Compound	Symmetry	Theory	Average volume per atom [Å3/atom]	expt.
YCuS2	P21/c	r2SCAN	19	YCuS2 (Pnma): volume 21.06 Å³/atom (diffraction)
tetragonal NdCuSb₂	P4/nmm	r2SCAN	24	volume 23.15 Å³/atom (diffraction)
K3CuO4	Immm	r2SCAN	17	-
tetragonal Fe₆NiZnC	I4̄m2	r2SCAN	11	-
Zr3O	P6322	PBEsol	17	Zr3O (R-3c): volume 17.83 Å³/atom (diffraction)
monoclinic strontium tetrachloroaluminate (SrAl₂Cl₈)	C2/c	r²SCAN+rVV10	28	-
orthorhombic PbB₂O₃F₂	Pmn2₁	r²SCAN+rVV10	10	-
tetragonal UCuAs₂	P4/nmm	r2SCAN	19	-